{"compound": "MgNb2C", "space_group": "R3m", "method": "r²SCAN+rVV10", "volume [Å³ per atom]": 15.9}
{"compound": "FePt3", "space_group": "R-3m", "method": "MACE-MPA-0 (machine-learned potential)", "volume [Å³ per atom]": 14.9, "experiment": "FePt3 (Pm-3m): volume = 14.42 Å³/atom (diffraction)"}
{"compound": "V7Ge", "space_group": "Pm-3", "method": "r²SCAN+rVV10", "volume [Å³ per atom]": 13.2}
{"compound": "PbMn2Cl6", "space_group": "P-31m", "system": "uniaxial [0001] strain of +1%", "method": "PET-OMat-S (machine-learned potential)", "volume [Å³ per atom]": 26.4}